Simulation summary

BeCd3Te4 (I-42m)
functional: GW (G₀W₀@HSE06)
calculated minimum direct band gap: 2.373 eV

Cs2K2BeSb2 (R-3m)
functional: PBEsol
hole effective mass (harmonic mean over directions): 1.257 m0
elastic stiffness coefficient c11: 19.64 GPa
elastic stiffness coefficient c12: 8.30 GPa
elastic stiffness coefficient c13: 6.73 GPa
elastic stiffness coefficient c33: 31.62 GPa

La6Te4SO (C2/m)
functional: r2SCAN
DOS within ~0.4 eV of E_F: 0.574 states/eV per atom
highest zone-center phonon frequency of the computed cell: 253.0 cm-1
alloy formation enthalpy from the P-3m1 parent compounds La3Te2S and La3Te2O: 12.86 meV atom⁻¹

Rb2KInIBr3 (Pm)
functional: mTASK
remark: doubtful
hole effective mass (harmonic mean over directions): 2.829 m0

RaS2 (C2/c), +1.6% biaxial (001) strain at constant perpendicular cell length
functional: HSE06
minimum optical phonon frequency ω_min at the Γ point (imaginary modes negative): 48.42 cm-1

ZrSnSe2Te2 (Pm)
functional: r2SCAN+D3(BJ)
DOS within ~0.4 eV of E_F: 0.274 states/eV per atom
highest zone-center phonon frequency of the computed cell: 237.4 cm-1

Sc2RhSn (P4/mmm)
functional: LDA
remark: doubtful: it includes the strain energy of another functional's geometry
formation enthalpy: -0.8 eV/atom

GaAl2P2As (I-4m2), +1.5% biaxial strain in the (001) plane
functional: r2SCAN
calculated minimum direct band gap: 1.830 eV

ordered Sc0.5In0.5N (R3m)
functional: PBEsol
hole effective mass (harmonic mean over directions): 0.531 m0
Hill-averaged shear modulus G_H: 47.79 GPa
modulus of elasticity (Hill average): 128.9 GPa
elastic stiffness coefficient c11: 228.9 GPa
elastic stiffness coefficient c12: 112.3 GPa

GaBiS2 (P2/c)
functional: PBEsol
minimum optical phonon frequency ω_min at the Γ point (imaginary modes negative): 29.16 cm-1

LiSr2AgP2 (P-6m2)
functional: MACE-MPA-0 (machine-learned potential)
minimum optical phonon frequency ω_min at the Γ point (imaginary modes negative): 82.48 cm-1

Rh2Cu3 (R-3m), +1% equibiaxial strain in (0001)
functional: optB88-vdW
DOS within ~0.2 eV of E_F: 0.912 states/eV per atom

BaTiS3 (barium titanium trisulfide) (P4mm)
functional: AM05
V/N: 22 Å³/atom
observed: BaTiS3 (P63/mmc): volume 22.92 Å³/atom (diffraction)

ZrTi2SnS8 (P2/m)
functional: HSE06+D3(BJ)
calculated band gap: 0.7 eV

SrAlGaB2O7 (R3), +3% biaxial (0001) strain at constant perpendicular cell length
functional: HSE06
calculated band gap: 5.9 eV

Mg3HgZn4Te8 (P3m1)
functional: PBEsol
elastic Debye temperature θ_D: 184.9 K

CoPdNi2 (R3m), +2.4% equibiaxial strain in (0001)
functional: r2SCAN
DOS within ~0.2 eV of E_F: 1.067 states/eV per atom
average Fermi velocity: 3.102 10⁵ m/s
spin polarization ratio near the Fermi energy: -70.38 %
largest local magnetic moment (spin contribution): 2.072 μ_B
energy difference ΔE with respect to the unstrained lattice: 15.99 meV atom⁻¹
average in-plane stress (tensile positive): 8.313 GPa

AgGaSe2 (silver selenogallate) (P3m1)
functional: PBEsol
V/N: 21 Å³/atom
observed: AgGaSe2 (I-42d): volume 24.42 Å³/atom (diffraction)

YMg2Si2 (C2/m)
functional: PBEsol
ρ: 3.263 g/cc
nearest-neighbor distance averaged over all atoms: 2.634 Å
unit-cell parameter a: 5.849 Å
unit cell dimension b: 5.851 Å
c lattice constant: 6.450 Å
cell angle beta (conventional cell): 116.7 °

LaAuSe2 (Pnnm), -3% equibiaxial strain in (010)
functional: PBEsol
calculated minimum direct band gap: 1.252 eV

InGaBP3 (P63mc)
functional: GAM
calculated band gap: 0.3 eV

Ni2PdZn3 (P4/mmm)
functional: rVV10
remark: doubtful: it includes the strain energy of another functional's geometry
formation enthalpy: -0.3 eV/atom

ordered Hg0.75Zn0.25Se (R3m)
functional: Stillinger-Weber (force field)
remark: without LO-TO splitting
highest optical phonon frequency at Γ: 311 cm-1

Sr2CoAuP (P4/mmm)
functional: PBEsol
DOS within ~0.2 eV of E_F: 0.527 states/eV per atom
elastic stiffness coefficient c11: 108.7 GPa
elastic stiffness coefficient c12: 15.02 GPa
elastic stiffness coefficient c13: 0.55 GPa
elastic stiffness coefficient c33: 219.0 GPa
elastic stiffness coefficient c44: -0.04 GPa